Crystal	Space group	Functional	Remark	Highest-frequency Γ mode without LO–TO splitting [1/cm]	experiment
Bi2Sr2Ba2O	I4/mmm, no. 139	r2SCAN+rVV10	without LO-TO splitting	248	-
Na2W2O7	Cmc21	r2SCAN meta-GGA	without LO-TO splitting	971	-
Zn2CaN2	P-3m1, no. 164	r2SCAN meta-GGA	without LO-TO splitting	463	-
BaAgAuF6	C2	r2SCAN meta-GGA	without LO-TO splitting	600	-
GaAsO3	Cm, no. 8	r2SCAN meta-GGA	without LO-TO splitting	773	-
B-type Sc2O3	C2/m	r2SCAN meta-GGA	without LO-TO splitting	686	Sc2O3 (Ia-3): highest zone-centre phonon = 669 cm⁻¹ (powder, Raman)
HgGeS	P3m1, no. 156	r2SCAN+rVV10	without LO-TO splitting	378	-
NbGaF6	R-3, no. 148	r2SCAN meta-GGA	has imaginary modes; without LO-TO splitting	659	-
H2SeO4	P212121	r2SCAN+rVV10	without LO-TO splitting	3073	-
VFeSbO6	P4_2nm, no. 102	r2SCAN+U	without LO-TO splitting	785	-
HgMgS2	P3m1, no. 156	r2SCAN meta-GGA	without LO-TO splitting	327	-
HfCaGeO5	C2/c, no. 15	r2SCAN meta-GGA	has imaginary modes; without LO-TO splitting	870	-
Fe2SeS3	Pm, no. 6	r2SCAN meta-GGA	without LO-TO splitting	428	-
La3Ca2Sb3O14	R-3m, no. 166	r2SCAN meta-GGA	without LO-TO splitting	741	-
Sr2Fe3O3Se2	Pbam	r2SCAN meta-GGA	without LO-TO splitting	506	-
MnZnF4	P2_1/c, no. 14	r2SCAN+U	without LO-TO splitting	498	-